Simulation summary

We ran PBEsol on tetragonal CoCuPt₄Ru₂ (P4/mmm, No. 123) (-1% isotropic strain within the (001) plane) and found that its atomic volume is 13.6 A^3/atom.
We ran WC on HgZnSTe (R3m) and found that its atomic volume is 26.6 A^3/atom.
We ran PBEsol on akimotoite (MgSiO3) (R-3) (-3% biaxial strain in the (11-20) plane) and found that its calculated minimum direct band gap is 6.413 eV. In experiments on unstrained MgSiO3 (enstatite, Pbca), the band gap is 8.8 eV (300 K, normal-incidence specular reflectance).
When triclinic C₃H₅NO₂ (P1̄, No. 2) is calculated with LDA (remark: doubtful: it includes the strain energy of another functional's geometry), the formation energy from the elements is -0.62 eV atom⁻¹.
We ran r2SCAN on monoclinic AuCdS₂Tl (P2/c, No. 13) and found that its electron effective mass m* is 0.41 m_e.
When Cd3PbS2Te2 (R3m) is calculated with MS0 (remark: doubtful: it includes the strain energy of another functional's geometry), the formation energy from the elements is -0.42 eV atom⁻¹.
When cubic potassium niobate (KNbO₃) (Pm3̄m, No. 221) (+3% uniaxial deformation along [001]) is calculated with r2SCAN, the atomic volume is 13.0 A^3/atom. When unstrained KNbO3 (P4mm) is measured, the volume is 12.98 Å³/atom (diffraction).
We ran PBEsol on rhombohedral Ag₃Mn₃S₈V (R3̄m, No. 166) (lattice fixed to that of Ag₃Mn₃VSe₈) and found that its near-Fermi-level density of states (DOS, window half-width ≈ 0.4 eV) is 0.412 states/eV per atom, its spin polarisation near the Fermi level is 79.68 %, its elastic stiffness coefficient c11 is 71.79 GPa, its elastic stiffness coefficient c12 is 24.49 GPa, its elastic stiffness coefficient c13 is 23.17 GPa and its elastic stiffness coefficient c33 is 49.30 GPa.
When triclinic Ag₂CdGeSTe₃ (P1, No. 1) (P1 ordering, 50% unlike pairs) is calculated with PBEsol, the formation energy from the elements is -0.15 eV atom⁻¹.
We ran LDA on VMnIrRh (Pmmm) (+4.5% biaxial strain in the (001) plane, other dimensions held) (remark: doubtful) and found that its near-Fermi-level density of states (DOS, window half-width ≈ 0.2 eV) is 0.952 states/eV per atom, its average electron speed at the Fermi level is 3.875 10⁵ m/s, its spin polarisation near the Fermi level is -25.89 %, its largest on-site spin moment is 2.181 Bohr magnetons, its magnetocrystalline anisotropy K per atom (K > 0 for an easy axis) is -0.267 meV per atom and its MAE density (easy axis if positive) is -3.119 MJ/m³.
When tetragonal BaPtSi₃ (I4mm, No. 107) (-4.5% isotropic strain within the (001) plane) is calculated with PET-OMAD-S (machine-learned potential), the elastic strain energy is 44.29 meV per atom and the average in-plane stress (tensile positive) is -8.807 GPa.
When cubic CuInSn (F4̄3m, No. 216) is calculated with LAK, the near-Fermi-level density of states (DOS, window half-width ≈ 0.2 eV) is 0.314 states/eV per atom and the average electron speed at the Fermi level is 11.66 10⁵ m/s.
When trigonal Ag₂BiIn₅Ni₂ (P3m1, No. 156) (+3% isotropic strain within the (0001) plane) is calculated with r2SCAN+rVV10, the calculated band gap is 0.00 eV.
We ran vdW-DF-cx on BiNiO3 (R3c) (+1% uniaxial strain along [0001]) and found that its calculated band gap is 0.00 eV. As measured, unstrained BiNiO3 (triclinic distorted perovskite, P-1) has a band gap of 1.1 eV (powder, soft X-ray emission and absorption).
When orthorhombic Pb₃SSe₃Zn (Amm2, No. 38) (at a pressure of 1.5 GPa) is calculated with HSE06, the cell length a is 4.203 Å, the b is 11.44 Å, the length of lattice vector c is 8.946 Å, the calculated density is 7.381 g/cm^3, the ⟨dNN⟩ is 2.651 Å and the shortest bond length from Pb to its first coordination sphere is 2.743 Å.
We ran SOGGA11 on hexagonal CaGeMg (P6̄2m, No. 189) (+1.6% uniaxial deformation along [0001]) and found that its calculated minimum direct band gap is 0.192 eV.
We ran HSE06 on delafossite ScCuO2 (R-3m) (+1.5% biaxial strain in the (11-20) plane) and found that its calculated band gap is 3.64 eV. Experimentally, unstrained ScCuO2 (3-layer polytype, R-3m) has an optical gap of 3.88 eV (powder, UV-vis absorption spectra).
We ran r2SCAN on orthorhombic CuNaSe (Cmme, No. 67) (+1% isotropic strain within the (001) plane) (remark: doubtful: it relaxed to a cell whose proportions differ from the given one's by over 8%) and found that its calculated minimum direct band gap is 2.337 eV.
We ran HISS on tetragonal NiSiSm (I4₁md, No. 109) and found that its total magnetic moment per atom is 1.72 Bohr magnetons per atom.
We ran AM05 on cubic Fe₄PdPt (F4̄3m, No. 216) (moments aligned ↑↑↓↓) and found that its near-Fermi-level density of states (DOS, window half-width ≈ 0.2 eV) is 1.163 states/eV per atom, its largest on-site spin moment is 2.044 Bohr magnetons and its energy relative to the FM-initialized state is 182.3 meV per Fe atom.
When orthorhombic Ca₂CoCuN₂ (Pmmm, No. 47) is calculated with vdW-DF2, the total magnetic moment per atom is 0.00 Bohr magnetons per atom.
When tetragonal CaIn₂Sb (P4/mmm, No. 123) (at a pressure of 3 GPa) is calculated with mBEEF, the atomic volume is 25.1 A^3/atom.
When C4H6Cl10Sn4 (P-1) is calculated with HSE06+D3, the calculated density is 2.717 g/cm^3, the ⟨dNN⟩ is 1.779 Å, the cell length a is 6.539 Å, the b is 8.725 Å, the length of lattice vector c is 9.657 Å and the average of the 4 shortest interatomic distances from the Sn site is 2.256 Å.
When tetragonal magnesium scandium selenide (MgSc₂Se₄) (I4̄, No. 82) is calculated with optPBE-vdW, the electron effective mass m* is 1.49 m_e.